Calculated properties

We ran GGA-PBEsol on Ag₂Li (P3̄m1) and found that its bulk modulus K is 74 GPa.

When GeSi₃O₈ (Immm) is calculated with HSE, the computed lowest direct bandgap is 6.011 eV.

We ran r²SCAN on Ni5Li4Ga (P4/m) (remark: doubtful) and found that its density of electronic states g(E) within roughly 0.2 eV on either side of the Fermi level is 0.468 states/eV per atom.

We ran LDA+SOC on MoTaS₄ (P6̄m2) (+2.25% shear strain between [1-100] and [11-20]) and found that its density of electronic states g(E) within roughly 0.2 eV on either side of the Fermi level is 0.377 states/eV per atom.

When GaIn₆N₂As₅ (R3m) is calculated with PBE+D4, the heat of formation is 0.01 eV per atom.

We ran PBE0@PBE on Al₄GaYN₆ (Cm) and found that its computed energy band gap is 4.65 eV.

When Ni₃Fe₂Mn (P2/m) (-1.5% biaxial strain in the (001) plane) is calculated with AM05, the net spin moment is 1.34 μB per atom.

When Ti₂SrBaO₆ (P4/mmm) (+1.6% uniaxial strain along [001], other dimensions held) is calculated with GGA-PBE, the mean distance to the closest neighbouring atom is 2.157 Å, the shortest bond length from Ti to its first coordination sphere is 1.976 Å and the longest Ti–X distance (X = first-shell neighbor) is 2.069 Å.

We ran HSE on ZrHfSi₂O₈ (Amm2) and found that its computed energy band gap is 4.64 eV.

We ran GGA-PBE on In2GaSb3 (I-4m2) (+1% biaxial strain in the (001) plane) and found that its a-axis lattice constant is 4.642 Å, its c is 19.29 Å, its crystallographic density Dx is 5.311 g cm⁻³, its mean distance to the closest neighbouring atom is 2.804 Å, its shortest bond length from In to its first coordination sphere is 2.860 Å and its longest In–X distance (X = first-shell neighbor) is 2.865 Å.

We ran rSCAN on Al₅Ni (C2/m) and found that its density of electronic states g(E) within roughly 0.2 eV on either side of the Fermi level is 0.363 states/eV per atom.

We ran GGA-PBE on W (Im3̄m) and found that its V/N is 16.0 Å3/atom. Experiment gives W (Im-3m) a volume of 15.85 Å³/atom (diffraction).

When Fe₂LaGe₂ (I4/mmm) is calculated with r²SCAN, the V/N is 17.1 Å3/atom.

When Mn₅MgS₃Se₃ (P3m1) is calculated with MACE-MPA-0 (machine-learned potential), the V/N is 24.8 Å3/atom.

We ran MACE-MPA-0 (machine-learned potential) on Sn2P (I41/amd) and found that its heat of formation is 0.06 eV per atom.

When Os₅Cr₃B₂ (P4/mbm) is calculated with GGA-PBE, the net spin moment is 0.41 μB per atom.

When MnFe3 (C2/m) is calculated with r²SCAN, the density of electronic states g(E) within roughly 0.4 eV on either side of the Fermi level is 0.944 states/eV per atom and the maximum site-projected spin moment is 2.622 Bohr magnetons.

When Cu₅Ni₃Pt₂ (C2/m) (+3% uniaxial strain along [100]) is calculated with EAM (force field), the V/N is 11.7 Å3/atom.

We ran PBE+D3(BJ) on WReS₄ (P3̄m1) and found that its crystallographic density Dx is 8.025 g cm⁻³, its mean distance to the closest neighbouring atom is 2.399 Å, its a-axis lattice constant is 3.156 Å, its c is 23.91 Å and its Re-site bond length averaged over the 6 nearest neighbours is 2.395 Å.

We ran DFT-LDA on MoNb₃O₈ (Cmmm) (remark: doubtful) and found that its heat of formation is -2.82 eV per atom.

When NiN6H12O4 (C2/m) is calculated with DFT-LDA, the maximum site-projected spin moment is 1.430 Bohr magnetons.

When SnPbLa₂S₆ (P2₁/c) (-1.2% uniaxial strain along [100]) is calculated with PET-OMat-S (machine-learned potential), the elastic strain energy is 0.528 meV per atom and the longitudinal stress in uniaxial tension (+) or compression (−) is -0.541 GPa.

We ran MACE-MPA-0 (machine-learned potential) on gray antimony (Sb) (remark: doubtful: it relaxed to a cell whose proportions differ from the given one's by over 8%) and found that its V/N is 32.4 Å3/atom. In the lab, it shows a volume of 30.20 Å³/atom (diffraction).

We ran GGA-PBEsol on Rb2SbNbO6 (Fm-3m) and found that its electron effective mass m* is 0.34 m₀.